Crystal  Space group  System  Method  Remark  Result  experiment
ZrMoCS  P6̄m2  -  rev-vdW-DF2  -  DOS near E_F (about ±0.4 eV) 0.505 states/eV per atom  -
Cd2V2O7  C2/m  (110) surface, 5.4 Å film  GGA-PBEsol  -  ionization energy 7.3 eV  -
quartz-type germania  -  -  GGA-PBEsol  doubtful  hole effective mass (harmonic mean over directions) 5.213 m_0  -
RhAl₃(1 1 0) surface  P4/mmm  slab thickness = 10.1 Å  GGA-PBE  -  calculated band-gap energy 0.0 eV  -
ZnAl2Se4  I-4  neutral Zn vacancy, 35-atom cell  GGA-PBE  -  calculated max. energy gap near E_F 1.914 eV; calculated occupied-unoccupied gap 0.000 eV  undoped ZnAl2Se4 (I-4): band gap = 3.68 eV (single crystal, 10 K, direct, from A exciton series limit, E||c, excitonic reflection spectra)
diamond cubic Si  Fd-3m  (111) surface, 6.3 Å film, hydrogen-capped  HSE06@PBE  -  E_vac − E_CBM 3.2 eV  -
GaS  R-3m  -  CHGNet 0.3.0+D3(BJ) (machine-learned potential)  -  V/N 21 Å³ per atom  GaS (P63/mmc): volume = 21.57 Å³/atom (diffraction)
LiSr4Mg  I422  neutral Mg vacancy, 24-atom cell  GGA-PBEsol  -  DOS near E_F (about ±0.4 eV) 1.168 states/eV per atom  -